DFT results

Mg15Ag (space group P-6m2) | DFT (r2SCAN) | mean Bader charge (Ag) -2.98 e
Sc2RhPt (space group P4/mmm) | DFT (r2SCAN) | electrons per atom (filled shells, Sc 3d) 1.8 | band centre from the Fermi level (filled shells, Sc 3d) -2.95 eV | electrons per atom (filled shells, Rh 4d) 8.5 | band centre from the Fermi level (filled shells, Rh 4d) -2.80 eV | electrons per atom (filled shells, Pt 5d) 9.0 | band centre from the Fermi level (filled shells, Pt 5d) -4.07 eV
ScFeRu (space group Imma) | DFT (r2SCAN) | formation energy -0.34 eV/atom
C13H17NO3 (space group Cc) | r²SCAN+rVV10 shifted to the HSE06 gap | refractive index at 589 nm (at 50° from a) 1.55 | refractive index at 589 nm (along b) 1.72 | refractive index at 589 nm (at 25° from c) 1.75
UO2Cl2·H2O (space group P21/m) | r²SCAN+rVV10 | hole mass (at 2° from a) 4.2 m_e | hole mass (along b) 6.0 m_e | hole mass (at 2° from the normal to the ab plane) 43 m_e
Rb2Mo2O7 (space group P-1) | DFT (r2SCAN) | volume 17.6 Å³/atom [experimental value: Rb2Mo2O7 (Ama2): volume = 17.76 Å³/atom (293 K, diffraction)]
Mg9In2Ga (space group P4/mmm) | DFT (r2SCAN) | elastic constant (C11) 71.8 GPa | elastic constant (C12) 32.5 GPa | elastic constant (C13) 32.3 GPa | elastic constant (C33) 72.1 GPa | elastic constant (C44) 26.7 GPa | elastic constant (C66) 26.7 GPa
CaPd4As2 (space group P42/mnm) | DFT (r2SCAN) | resistivity times mean free path along worst axis 20.0 ×10⁻¹⁶ Ω m²
ilmenite-type LiAsO3 | DFT (r2SCAN) | electron mass (in the ab plane) 0.49 m_e | electron mass (along c) 0.80 m_e
Rb2HfBr2F4 (space group I4/mmm) | r²SCAN+rVV10 | electrons per atom (filled shells, F 2p) 5.6 | band centre from the valence band top (filled shells, F 2p) -2.74 eV
Bi3Te4 (space group R-3m) | r²SCAN+rVV10 | band centre from the Fermi level (filled shells, Te 5p) -3.26 eV
Mg2Ni3Rh (space group P63/mmc) | DFT (r2SCAN) | field gradient Vzz (Mg) 0.39 ×10²¹ V/m² | field gradient's asymmetry (Mg) 0.00 | quadrupole coupling size (Mg) 1.89 MHz | highest NQR line (Mg) 0.566 MHz | field gradient Vzz (Ni) 0.80 ×10²¹ V/m² | field gradient's asymmetry (Ni) 0.20
Pd5AuAl3 (space group P63/mcm) | DFT (r2SCAN) | unscreened plasma energy of free electrons 5.51 eV | least unscreened plasma energy over polarisations 4.95 eV | lowest plasmon 16.27 eV | plasmonic quality −ε1/ε2 at 633 nm 0.90 | sunlight absorbed by an opaque piece 32 % | daylight through a 10 nm film 40 %
MgZrZnIn (space group Pmmm) | DFT (r2SCAN) | formation energy -0.32 eV/atom
Ti2Mn5AlB2 (space group P4/mbm) | DFT (r2SCAN) | mean Bader charge (Ti) 1.35 e | mean Bader charge (Mn) -0.24 e | mean Bader charge (Al) 0.77 e | mean Bader charge (B) -1.14 e
Ca2Ir4PtB4 (space group Fmmm) | DFT (r2SCAN) | elastic constant (C44) 93.5 GPa | elastic constant (C55) 112 GPa | elastic constant (C66) 82.2 GPa
Cu6Zn5In (space group Cmmm) | DFT (r2SCAN) | permittivity at 633 nm (ε1) -5.9 | permittivity at 633 nm (ε2) 3.9
ZrRhCu2 (space group I4/mmm) | DFT (r2SCAN) | permittivity at 633 nm (ε1) 20 | permittivity at 633 nm (ε2) 19
YCu3P2 (space group C2/m) | DFT (r2SCAN) | mean interband ε2 from 800 to 2500 nm 15
CsTcH2Br8 (space group P-1) | r²SCAN+rVV10 | volume 28.0 Å³/atom
BaAg3Al5 (space group Cmcm) | DFT (r2SCAN) | mean Bader charge (Ba) 1.29 e | mean Bader charge (Ag) -1.85 e | mean Bader charge (Al) 0.85 e
Hf2Zn2In (space group Cmmm) | DFT (r2SCAN) | electrons per atom (filled shells, Hf 5d) 3.4 | band centre from the Fermi level (filled shells, Hf 5d) -1.86 eV | electrons per atom (filled shells, Zn 3d) 9.9 | band centre from the Fermi level (filled shells, Zn 3d) -7.37 eV | electrons per atom (filled shells, In 5s) 1.1 | band centre from the Fermi level (filled shells, In 5s) -6.33 eV
Ag4BrCl2F (space group Pmn21) | r²SCAN+rVV10 | mean Bader basin volume (Ag) 19.8 Å³ | mean Bader basin volume (Br) 29.3 Å³ | mean Bader basin volume (Cl) 22.8 Å³ | mean Bader basin volume (F) 13.7 Å³
Sc2TiAuO (space group P4/mmm) | DFT (r2SCAN) | log moment slope with log volume 2.24 | hydrostatic bulk modulus 138 GPa